First-principles data

crystal  symmetry  case  method  result  experiment
sinoite (Si2N2O)  -  +2% uniaxial strain along [010]  PBE  lattice parameter a 8.918 Å; b 5.659 Å; cell length c 4.887 Å; density 2.698 g/cc; nearest-neighbor distance averaged over all atoms 1.677 Å; minimum first-shell distance around Si 1.639 Å  Si2N2O (Cmc21): a = 8.872, b = 5.492, c = 4.849 Å (diffraction, on the paper's own axes); unstrained Si2N2O (orthorhombic, Cmc21): density = 2.81 g/cm³ (theoretical (full) density)
Ta3Mo2CrN6  P3m1  -  PBEsol  lattice parameter a 2.849 Å; cell length c 16.89 Å; density 12.18 g/cc; nearest-neighbor distance averaged over all atoms 2.149 Å; minimum first-shell distance around Ta 2.187 Å; distance from Ta to its farthest first-shell neighbor 2.210 Å  -
ScAlAs2  P4/mmm, No. 123  -  PBEsol  lattice parameter a 3.763 Å; cell length c 5.453 Å; density 4.769 g/cc; nearest-neighbor distance averaged over all atoms 2.661 Å  -
Ru3Ir2Co  P-3m1, No. 164  -1.5% uniaxial strain along [0001]  PBEsol  lattice parameter a 2.668 Å; cell length c 12.71 Å; density 15.83 g/cc; nearest-neighbor distance averaged over all atoms 2.593 Å; minimum first-shell distance around Co 2.526 Å; distance from Co to its farthest first-shell neighbor 2.668 Å  -
HgSbS2  R-3m  -  PBE  lattice parameter a 4.020 Å; cell length c 20.49 Å; density 6.716 g/cc; nearest-neighbor distance averaged over all atoms 2.836 Å  -
Ti3MoN2  Imm2  -2% biaxial strain in the (001) plane  PBE  lattice parameter a 4.084 Å; b 4.106 Å; cell length c 8.776 Å; density 6.039 g/cc; nearest-neighbor distance averaged over all atoms 2.039 Å; minimum first-shell distance around Mo 2.051 Å  -
Cd5ZnS5Se  P2, No. 3  -1.5% uniaxial strain along [001]  r2SCAN  lattice parameter a 5.872 Å; b 5.885 Å; cell length c 9.085 Å; density 4.834 g/cc; nearest-neighbor distance averaged over all atoms 2.471 Å; minimum first-shell distance around Zn 2.347 Å  -
MgCd2ZnTe4  Cm  +1% uniaxial strain along [001]  PBE  lattice parameter a 15.15 Å; b 4.564 Å; cell length c 8.030 Å; density 5.008 g/cc; nearest-neighbor distance averaged over all atoms 2.765 Å; minimum first-shell distance around Zn 2.682 Å  -
HfZrS4  P-3m1, No. 164  -2.4% biaxial strain in the (0001) plane  PBE+D3(BJ)  lattice parameter a 3.530 Å; cell length c 23.14 Å; density 5.295 g/cc; nearest-neighbor distance averaged over all atoms 2.528 Å; minimum first-shell distance around Zr 2.536 Å; distance from Zr to its farthest first-shell neighbor 2.536 Å  -
HfNb2VC4  R3m, No. 160  -  PBE  lattice parameter a 3.151 Å; cell length c 30.71 Å; density 8.741 g/cc; nearest-neighbor distance averaged over all atoms 2.206 Å; minimum first-shell distance around Nb 2.225 Å; distance from Nb to its farthest first-shell neighbor 2.242 Å  -
AgCu5Sn2  Pm, No. 6  -1% biaxial strain in the (010) plane  PBEsol  lattice parameter a 4.821 Å; b 4.399 Å; cell length c 5.478 Å; density 9.478 g/cc; nearest-neighbor distance averaged over all atoms 2.628 Å; minimum first-shell distance around Ag 2.655 Å  -
PdNiGe2  Pmn21, No. 31  -2.4% biaxial strain in the (010) plane  PBE  lattice parameter a 3.468 Å; b 5.807 Å; cell length c 5.946 Å; density 8.608 g/cc; nearest-neighbor distance averaged over all atoms 2.425 Å; minimum first-shell distance around Ge 2.418 Å  -
SnZnTe2  P-6m2, No. 187  -  r2SCAN+rVV10  lattice parameter a 4.272 Å; cell length c 18.91 Å; density 4.882 g/cc; nearest-neighbor distance averaged over all atoms 2.734 Å  -
GdIr3  Pm-3m, No. 221  -  PBEsol  lattice parameter a 4.019 Å; density 18.78 g/cc; nearest-neighbor distance averaged over all atoms 2.842 Å  -
HfZrN2  C2/m, No. 12  +1.6% biaxial strain in the (010) plane  PBEsol  lattice parameter a 10.77 Å; b 3.159 Å; cell length c 5.642 Å; density 10.46 g/cc; nearest-neighbor distance averaged over all atoms 2.253 Å; minimum first-shell distance around Zr 2.277 Å  -
La2CdMoO6  R-3  -3% biaxial strain in the (0001) plane  PBEsol  lattice parameter a 5.740 Å; cell length c 14.02 Å; density 7.251 g/cc; nearest-neighbor distance averaged over all atoms 2.080 Å; minimum first-shell distance around La 2.305 Å; distance from La to its farthest first-shell neighbor 2.305 Å  -
Ti8Si5Ge3  P2/m, No. 10  +2% uniaxial strain along [001]  PBEsol  lattice parameter a 4.296 Å; b 3.588 Å; cell length c 15.40 Å; density 5.201 g/cc; nearest-neighbor distance averaged over all atoms 2.620 Å; minimum first-shell distance around Si 2.588 Å  -
Mg2GaAl3O8  Cm, No. 8  -0.75% uniaxial strain along [010]  PBEsol  lattice parameter a 16.89 Å; b 3.090 Å; cell length c 5.418 Å; density 3.865 g/cc; nearest-neighbor distance averaged over all atoms 1.904 Å; minimum first-shell distance around Al 1.757 Å  -
Ga4Sb3Bi  P-43m, No. 215  -  PBE  lattice parameter a 6.272 Å; density 5.741 g/cc; nearest-neighbor distance averaged over all atoms 2.710 Å; minimum first-shell distance around Ga 2.703 Å; distance from Ga to its farthest first-shell neighbor 2.756 Å  -
Hf3ZrN2  Amm2  +1.2% uniaxial strain along [001]  PBEsol  lattice parameter a 3.226 Å; b 7.454 Å; cell length c 7.635 Å; density 11.84 g/cc; nearest-neighbor distance averaged over all atoms 2.221 Å; minimum first-shell distance around Hf 2.207 Å  -
Zr2TiNiSi4  Pm, No. 6  -  PBE  lattice parameter a 5.191 Å; b 3.758 Å; cell length c 6.458 Å; density 5.329 g/cc; nearest-neighbor distance averaged over all atoms 2.506 Å; β (conventional cell) 96.93 °  -
MoCrB8  C2/m, No. 12  at 6 GPa  PBE  lattice parameter a 7.420 Å; b 2.885 Å; cell length c 7.397 Å; density 4.971 g/cc; nearest-neighbor distance averaged over all atoms 1.821 Å; minimum first-shell distance around Mo 2.165 Å  -
CuAu-ordered Ga2PAs  P-4m2, No. 115  -0.8% biaxial strain in the (001) plane  PBE  lattice parameter a 3.944 Å; cell length c 5.664 Å; density 4.623 g/cc; nearest-neighbor distance averaged over all atoms 2.413 Å; minimum first-shell distance around Ga 2.398 Å; distance from Ga to its farthest first-shell neighbor 2.459 Å  -
MgNiZn  Imma, No. 74  -  PBEsol  lattice parameter a 4.912 Å; b 5.066 Å; cell length c 6.770 Å; density 5.849 g/cc; nearest-neighbor distance averaged over all atoms 2.558 Å; minimum first-shell distance around Ni 2.445 Å  -